Calculated properties

According to PET-MAD-S 1.6 (machine-learned potential), HgGeNP (space group P6̄m2, no. 187) (remark: doubtful: it includes the strain energy of another functional's geometry) has a formation energy per atom of 1.30 eV/atom.
At the RPBE level, AlWN₂ (space group Pmm2, no. 25) shows a formation energy per atom of -0.36 eV/atom.
According to DFT-PBE, V₃WO₈ (space group Cmmm, no. 65) has a volume of 10.5 Å3/atom.
According to DFT-PBE, TaScS₂ (space group P3̄m1, no. 164) (+1.5% biaxial strain in the (11-20) plane) has a volume of 16.6 Å3/atom.
According to DFT-PBE, SnCuGd (space group P6₃mc, no. 186) has a volume of 22.3 Å3/atom.
At the PBE+D3(BJ) level, ordered GaSe₀.₅S₀.₅ (space group P6̄m2, no. 187) shows an average nearest-neighbor distance ⟨dNN⟩ of 2.417 Å, a lattice parameter along the a axis of 3.696 Å and an average distance from the Ga site to its 4 nearest neighbors of 2.429 Å.
At the rSCAN level, YAu (space group Pm-3m) (on the lattice of YCu) shows a near-Fermi-level density of states (DOS, window half-width ≈ 0.2 eV) of 0.517 states/eV per atom and a mean Fermi speed of 6.947 10⁵ m/s.
At the DFT (LDA) level, V3InN4 (space group Pm-3m) (remark: not the ground state) shows a total magnetic moment per atom of 0.00 μB/atom.
At the DFT-HSE06 level, B₂PN (space group P4̄m2, no. 115) (-2.4% biaxial strain in the (001) plane, other dimensions held) shows a calculated minimum direct band gap of 1.341 eV.
According to HSE06@PBE, beta-sodium disulfide (+2% biaxial strain in the (0001) plane) has a calculated minimum direct band gap of 2.389 eV.
According to r2SCAN+D3(BJ), Li₃Ge (space group Fm3̄m, no. 225) has a calculated energy gap of 0.00 eV.
According to DFT-PBE, antiperovskite PdFe₃N (on the lattice of Fe3NiN) has a near-Fermi-level density of states (DOS, window half-width ≈ 0.2 eV) of 0.872 states/eV per atom, a spin polarization ratio near the Fermi energy of -55.03 %, a highest spin magnetic moment among all atomic sites of 2.482 Bohr magnetons, a direction-averaged Drude plasma frequency of 4.187 eV and a ρ0λ averaged over transport directions of 9.910 10⁻¹⁶ Ω m².
At the DFT (LDA) level, cubic perovskite STO (-4.5% uniaxial strain along [111], other dimensions held) shows a calculated energy gap of 1.68 eV. Experiment gives unstrained SrTiO3 (perovskite, Pm-3m) a band gap of 3.25 eV (ellipsometry).
At the DFT (LDA) level, B2 thallium(I) chloride shows a conduction-band effective mass of 0.18 m0. As measured, it has an electron mass of 0.56 m_e (polaron mass, cyclotron resonance).
At the DFT-PBE level, ordered Mg₀.₅Zn₀.₅F₂ (space group Cmmm, no. 65) shows a volume of 11.8 Å3/atom.
At the SevenNet-0 (machine-learned potential) level, CdSTe4 (space group Pmn21) (remark: doubtful: it relaxed to a cell whose proportions differ from the given one's by over 8%) shows a softest optical mode frequency at q = 0 (negative if unstable) of -80.31 cm⁻¹.
According to DFT-PBE, Mn2AlGa2 (space group Cmmm) has a formation energy per atom of -0.07 eV/atom.
According to GFN1-xTB (tight binding), ZrSe₂ (zirconium diselenide) (space group P3̄m1, no. 164) (-2% uniaxial strain along [1-100]) (remark: doubtful: it relaxed to a cell whose proportions differ from the given one's by over 8%; without LO-TO splitting) has a top zone-centre optical mode of 195 cm⁻¹.
At the DFT-r2SCAN level, GaIn₅As₆ (space group P4̄m2, no. 115) shows a density of 5.502 g/cm3, an average nearest-neighbor distance ⟨dNN⟩ of 2.604 Å, a lattice parameter along the a axis of 4.266 Å, a c of 18.13 Å and an average distance from the As site to its 4 nearest neighbors of 2.615 Å.
At the DFT-PBEsol level, InCu₂ScO₄ (space group P3̄m1, no. 164) (+2% biaxial strain in the (0001) plane, other dimensions held) (remark: without LO-TO splitting) shows a top zone-centre optical mode of 702 cm⁻¹.
According to HSE06@PBE, wurtzite ZnS (space group P63mc) (-2.4% biaxial strain in the (0001) plane, other dimensions held) has a calculated energy gap of 3.62 eV. In the lab, unstrained ZnS (2H, P63mc) shows a band gap of 3.91 eV (2 K, gap at Gamma).
According to LAK, ZrHf₂GeO₈ (space group C222, no. 21) has a calculated minimum direct band gap of 4.748 eV.
According to DFT-r2SCAN, ZrSi₂C₃ (space group I4̄m2, no. 119) has a volume of 12.3 Å3/atom.
According to DFT-PBE, ordered Sn₀.₇₅Si₀.₂₅O₂ (space group R3̄, no. 148) (+1% biaxial strain in the (0001) plane) has a harmonic mean of the directional hole effective masses of 2.109 m0.
According to DFT-PBEsol, half-Heusler TiPtSn (space group F-43m) (+3% biaxial strain in the (001) plane, other dimensions held) has a softest optical mode frequency at q = 0 (negative if unstable) of 163.6 cm⁻¹.
At the MACE-MPA-0 (machine-learned potential) level, CoMnPr (space group Ima2, no. 46) (-2.4% biaxial strain in the (001) plane) (remark: doubtful: it relaxed to a cell whose proportions differ from the given one's by over 8%) shows a volume of 17.4 Å3/atom.
According to MACE-MPA-0 (machine-learned potential), RuCuAl2 (space group Cmme) (+1.5% shear strain between [010] and [001]) has an elastic strain energy of 0.847 meV atom⁻¹ and a shear stress τ of 1.336 GPa.
At the DFT-PBEsol level, ZnMg₂O₃ (space group C2/m, no. 12) (+1.5% biaxial strain in the (001) plane) shows a calculated energy gap of 2.53 eV.
At the DFT-PBEsol level, PbNb₂O₆ (lead metaniobate) (space group R3, no. 146) (+1% biaxial strain in the (0001) plane) shows a calculated energy gap of 2.64 eV.
At the DFT (LDA) level, SnGeSiO₆ (space group P2, no. 3) shows a conduction-band effective mass of 0.48 m0.
According to rigid-ion Morse (force field), ordered Li₂Zr₀.₅Ti₀.₅SiO₅ (space group P4mm, no. 99) (-2.4% biaxial strain in the (001) plane) (remark: doubtful: it relaxed to a cell whose proportions differ from the given one's by over 8%) has an elastic strain energy of 13.32 meV atom⁻¹ and an average in-plane normal stress (+ tensile, − compressive) of -8.834 GPa.
At the DFT-r2SCAN level, InSc₄YN₆ (space group C2/m, no. 12) (+0.8% biaxial strain in the (001) plane) shows a longest Y–neighbour distance in the first coordination sphere of 2.387 Å and a strain perpendicular to the (001) plane of -0.370 %.